According to rev-vdW-DF2, Pt₃Se₄Te₂ in #156 (+2% biaxial strain in the (0001) plane, other dimensions held) has an average DOS within approximately ±0.2 eV of the Fermi level of 0.347 states/eV per atom, an energy relative to the unstrained structure of 11.55 meV atom⁻¹ and an average in-plane stress (tensile positive) of 4.073 GPa.
At the LDA level, HfZrNbS₆ in #156 (+2.4% shear strain between [1-100] and [11-20]) shows an average DOS within approximately ±0.2 eV of the Fermi level of 0.293 states/eV per atom.
According to PBEsol, SrTi₂HfO₆ in #123 has an average DOS within approximately ±0.2 eV of the Fermi level of 0.470 states/eV per atom.
At the PBE+D3(BJ) level, 1T-PtSe2 in P-3m1 (+2.4% uniaxial strain along [1-100], other dimensions held) shows an average DOS within approximately ±0.2 eV of the Fermi level of 0.237 states/eV per atom, an energy relative to the unstrained structure of 6.579 meV atom⁻¹ and a stress along the uniaxial loading direction (positive for tension) of 4.353 GPa.
According to rev-vdW-DF2, NiAs-type PtBi in P63/mmc has an average DOS within approximately ±0.2 eV of the Fermi level of 0.486 states/eV per atom and a mean carrier speed at the Fermi energy of 8.710 10⁵ m/s.
At the PBEsol level, YTe in P-6m2 (on the lattice of ZrTe) shows an average DOS within approximately ±0.2 eV of the Fermi level of 1.197 states/eV per atom and a mean carrier speed at the Fermi energy of 2.895 10⁵ m/s.
At the LDA (VWN) level, SbTaP₂I₂ in #187 (at 2 GPa) shows an average DOS within approximately ±0.2 eV of the Fermi level of 0.410 states/eV per atom.
According to PBE, Fe3Si in Fm-3m (at 10 GPa) has an average DOS within approximately ±0.2 eV of the Fermi level of 0.814 states/eV per atom, a mean carrier speed at the Fermi energy of 2.228 10⁵ m/s, a spin polarisation near the Fermi level of 5.68 %, a largest atomic spin magnetic moment of 2.448 Bohr magnetons, a free-carrier plasma energy averaged over all directions of 3.815 eV and a ρ0λ averaged over transport directions of 9.732 10⁻¹⁶ Ω m². Measurements on Fe3Si (Fm-3m) at ambient pressure find an ordered moment of 2.4 μB (for Fe).
According to WC, TaNbAsP in #44 has an average DOS within approximately ±0.2 eV of the Fermi level of 0.152 states/eV per atom and a mean carrier speed at the Fermi energy of 3.360 10⁵ m/s.
According to SCAN, W2Ti2Si3Ge in Pmm2 (-2% biaxial strain in the (010) plane) has an average DOS within approximately ±0.2 eV of the Fermi level of 0.319 states/eV per atom.
According to RPBE, CSi5 in P3m1 (at 3 GPa) has an average DOS within approximately ±0.2 eV of the Fermi level of 0.127 states/eV per atom.
According to LDA, TiCu in #38 (-2% uniaxial strain along [100]) has an average DOS within approximately ±0.2 eV of the Fermi level of 0.952 states/eV per atom, an energy relative to the unstrained structure of 2.274 meV atom⁻¹ and a stress along the uniaxial loading direction (positive for tension) of -2.609 GPa.
At the WC level, Ni₃Fe in #59 (+1% biaxial strain in the (001) plane) shows an average DOS within approximately ±0.2 eV of the Fermi level of 0.915 states/eV per atom, a spin polarisation near the Fermi level of -64.49 % and a largest atomic spin magnetic moment of 2.888 Bohr magnetons. As measured, unstrained Ni3Fe (Cu3Au type, Pm-3m) has an ordered moment of 2.97 μB (for Fe, ordered, neutron diffraction).
According to PBEsol, Mo₂N in #141 (-1.5% biaxial strain in the (001) plane, other dimensions held) has an average DOS within approximately ±0.2 eV of the Fermi level of 0.652 states/eV per atom and an average in-plane stress (tensile positive) of -13.04 GPa.
According to PBEsol, NdFeS3 in Pm-3m has an average DOS within approximately ±0.2 eV of the Fermi level of 2.181 states/eV per atom, a spin polarisation near the Fermi level of 37.22 % and a largest atomic spin magnetic moment of 3.114 Bohr magnetons.
At the PW91 level, La₂Pt₃Pd₃ in #115 (+2% biaxial strain in the (100) plane, other dimensions held) (remark: doubtful) shows an average DOS within approximately ±0.2 eV of the Fermi level of 0.464 states/eV per atom.
At the PBEsol level, BTaC2 in P3m1 shows an average DOS within approximately ±0.2 eV of the Fermi level of 0.427 states/eV per atom.
At the r2SCAN level, MgCuO₂ in #187 (+1% biaxial strain in the (0001) plane) shows an average DOS within approximately ±0.2 eV of the Fermi level of 0.430 states/eV per atom, a mean carrier speed at the Fermi energy of 2.855 10⁵ m/s and an average in-plane stress (tensile positive) of 2.242 GPa.
At the LDA level, InS in P63/mmc (at 1.5 GPa) shows an average DOS within approximately ±0.2 eV of the Fermi level of 0.457 states/eV per atom, a mean carrier speed at the Fermi energy of 5.767 10⁵ m/s and an enthalpy relative to the C2/m phase of 234.7 meV atom⁻¹.
At the r²SCAN+rVV10 level, PdAuSn₆Bi₂ in #5 (on the lattice of NiAuSn6Bi2) shows an average DOS within approximately ±0.2 eV of the Fermi level of 0.393 states/eV per atom.
According to LDA, NbAg in P63/mmc has an average DOS within approximately ±0.2 eV of the Fermi level of 1.125 states/eV per atom and a mean carrier speed at the Fermi energy of 2.429 10⁵ m/s.
At the PBE level, TiNbCoAl3 in Amm2 shows an average DOS within approximately ±0.2 eV of the Fermi level of 0.734 states/eV per atom, a spin polarisation near the Fermi level of -12.54 % and a largest atomic spin magnetic moment of 0.736 Bohr magnetons.
According to AM05, Hf₂NbC₂N in #107 has an average DOS within approximately ±0.2 eV of the Fermi level of 0.292 states/eV per atom.
At the PBE level, Cu3Au-type MnNi₃ (-1% uniaxial strain along [111]) shows an average DOS within approximately ±0.2 eV of the Fermi level of 1.014 states/eV per atom, a spin polarisation near the Fermi level of 1.71 %, a largest atomic spin magnetic moment of 3.225 Bohr magnetons, an energy relative to the unstrained structure of 1.131 meV atom⁻¹ and a stress along the uniaxial loading direction (positive for tension) of -3.216 GPa. Measurements on unstrained MnNi3 (Pm-3m) find an ordered moment of 3.18 μB (powder, for Mn, ordered, W = 0.905, neutron diffraction).
At the r2SCAN level, MnCo2Pt3Ni2 in P4mm shows an average DOS within approximately ±0.2 eV of the Fermi level of 0.827 states/eV per atom, a spin polarisation near the Fermi level of -54.63 % and a largest atomic spin magnetic moment of 3.417 Bohr magnetons.
At the PBEsol level, Li₆CSe in #187 (at 3 GPa) shows an average DOS within approximately ±0.2 eV of the Fermi level of 0.106 states/eV per atom.
At the LDA level, NbSnS₄ in #164 shows an average DOS within approximately ±0.2 eV of the Fermi level of 0.355 states/eV per atom.
According to PBE, AsS in #225 (remark: doubtful) has an average DOS within approximately ±0.2 eV of the Fermi level of 0.684 states/eV per atom and a mean carrier speed at the Fermi energy of 11.16 10⁵ m/s.
According to PBEsol, MnGa in Pm-3m has an average DOS within approximately ±0.2 eV of the Fermi level of 0.835 states/eV per atom, a mean carrier speed at the Fermi energy of 3.117 10⁵ m/s, a spin polarisation near the Fermi level of -71.60 % and a largest atomic spin magnetic moment of 1.784 Bohr magnetons.
According to SCAN, InAlPSb in #160 has an average DOS within approximately ±0.2 eV of the Fermi level of 0.044 states/eV per atom.
According to PBE, Hf₂Ag in #139 (at 1.5 GPa) has an average DOS within approximately ±0.2 eV of the Fermi level of 0.411 states/eV per atom and a mean carrier speed at the Fermi energy of 4.710 10⁵ m/s.
According to PBE, Ni₃Sn₄ in #12 (+0.8% biaxial strain in the (010) plane) has an average DOS within approximately ±0.2 eV of the Fermi level of 0.460 states/eV per atom, an energy relative to the unstrained structure of 1.042 meV atom⁻¹ and an average in-plane stress (tensile positive) of 1.066 GPa.